As measured, C (graphene monolayer, P63/mmc) has a work function of 4.63 eV (monolayer, ultraviolet photoelectron spectroscopy).
Task: estimate the LDA result for a nanosheet of orthorhombic C [Fmmm] (1 ML).
Answer: vacuum work function 4.48 eV

Q: What does GGA-PBEsol give for an In(Ga)⁰ center in rhombohedral InGaAl₂O₆ [R3] (40-atom supercell, referenced to the pure elements)?
A: The formation energy E_f is 1.13 eV.

Task: estimate the GGA-PBEsol result for a sheet of Sb4Se3S3.
Answer: average nearest-neighbor distance 2.552 Å, geometric thickness (center to center of the outermost atoms) 6.833 Å, unit-cell edge length a 3.851 Å, b lattice parameter 13.99 Å, average S nearest-neighbor distance 2.510 Å and average Se nearest-neighbor distance 2.620 Å

Task: estimate the r2SCAN+rVV10 result for the monoclinic ZnSnAsP(0 1 0) surface [Cc] (8.1 Å thick layer).
Answer: ionisation energy 5.25 eV

Q: What does rSCAN give for tetragonal ordered PbTe₀.₅S₀.₅ [P4/mmm]?
A: The bulk elastic modulus is 49 GPa.

Q: What does LDA give for a Si(C) center in trigonal Cr₃TaCN₃ [P3m1] (substitution level 1/4)?
A: The DOS within ~0.4 eV of EF is 0.478 states/eV per atom.

Task: estimate the LDA result for orthorhombic Al₃P₂As [Imm2].
Answer: mh* (harmonic average over directions) 0.308 m0, Hill-averaged shear modulus GH 44.88 GPa and Hill-averaged Young's modulus 114.4 GPa

Task: estimate the GGA-PBE result for a v(B)⁰ center (site 2 of 2) in orthorhombic ScVB₄ [Pmmm] (24-atom supercell, referenced to the pure elements).
Answer: formation energy E_f 3.01 eV

Q: What does r²SCAN give for a neutral Si vacancy in LaFeSi [P4/nmm] (24-atom cell)?
A: The DOS within ~0.4 eV of EF is 0.929 states/eV per atom.

Task: estimate the GGA-PBE result for a neutral Ga vacancy (site 2 of 3) in InGa3As2Sb2 [P3m1] (under +1.6% of biaxial strain in the (0001) plane, 32-atom cell, from the pure elements).
Answer: formation energy E_f 2.16 eV

Q: What does GGA-PBEsol give for a Ga(Mg) center (site 2 of 2) in rhombohedral Mg₂GeSiO₆ [R3] (substitution level 1/8) (remark: doubtful)?
A: The maximum spin magnetic moment on a single atom is 0.376 μB.

Task: estimate the LDA result for a Bi(S) center (site 2 of 2) in trigonal Zn₃SSeTe [P3m1] (substitution level 1/6) (remark: doubtful: the moment doesn't fit the electron count, so bands are partly filled on this k-mesh).
Answer: net spin magnetization integrated over the cell 0.851 μB and maximum spin magnetic moment on a single atom 0.417 μB

Task: estimate the PBE0@PBE result for Lu substituting for Ba in tetragonal BaO2 [I4/mmm] (1 in 8).
Answer: calculated HOMO-LUMO energy gap ΔEHL 3.562 eV, net spin magnetization integrated over the cell 1 μB and maximum spin magnetic moment on a single atom 0.336 μB

Q: What does PW91 give for the orthorhombic MgCuAl₂(0 0 1) surface [Cmcm] (14.2 Å thick layer)?
A: The vacuum work function is 4.33 eV.

Q: What does GGA-PBEsol give for the tetragonal ordered Mg₀.₂Zn₀.₈O(1 0 0) surface [I4̄] (3.6 Å thick layer)?
A: The average nearest-neighbor distance is 1.824 Å, the z_max − z_min of the slab's atomic positions is 2.273 Å and the smallest interatomic separation is 1.808 Å.

Task: estimate the GGA-PBEsol result for a V(In)⁰ center (next to 1 As and 3 P) in orthorhombic ordered InP₀.₇₅As₀.₂₅ [Amm2] (supercell of 32 atoms) (remark: doubtful).
Answer: net spin magnetization integrated over the cell 0.214 μB and maximum spin magnetic moment on a single atom 0.049 μB

Task: estimate the HSE06@PBE result for monoclinic W₃MoS₂Se₆ [Pm].
Answer: calculated max. energy gap near EF 1.240 eV and calculated HOMO-LUMO energy gap ΔEHL 1.240 eV

Q: What does rev-vdW-DF2 give for trigonal ScGe₂SbS₅ [P3m1]?
A: The mh* (harmonic average over directions) is 1.258 m0.

Task: estimate the PET-MAD-S 1.6 (machine-learned potential) result for CsCl-type ScCd.
Answer: ΔEf -0.33 eV atom⁻¹

Q: What does r2SCAN+D3(BJ) give for a nanosheet of Cd₄IBr₅Cl₂ (remark: doubtful)?
A: The electron affinity is 3.56 eV.

Measurements on ScYO3 (perovskite, Pnma) find a density of 4.931 g/cm³ (from unit-cell volume).
Task: estimate the GGA-PBEsol result for monoclinic ScYO₃ [C2/m].
Answer: crystal density 4.976 g/cm^3, average nearest-neighbor distance 2.121 Å, unit-cell edge length a 12.75 Å, b lattice parameter 3.546 Å, c 6.031 Å and β angle of the conventional unit cell 117.1 °

In experiments on Si3N4 (amorphous), the electron affinity is 2.1 eV.
Q: What does GGA-PBEsol give for the beta-Si₃N₄(0001) surface (4.4 Å thick layer)?
A: The electron affinity is 4.62 eV.

Q: What does LDA give for a nanosheet of γ-InSe (3 monolayers) (remark: doubtful)?
A: The ionisation energy is 5.49 eV.

Task: estimate the r²SCAN result for orthorhombic Al₃InSb₂As₂ [Cmm2].
Answer: mh* (harmonic average over directions) 0.200 m0 and mixing energy relative to Al₃InSb₄ and Al₃InAs₄ in the P4̄3m structure 35.43 meV atom⁻¹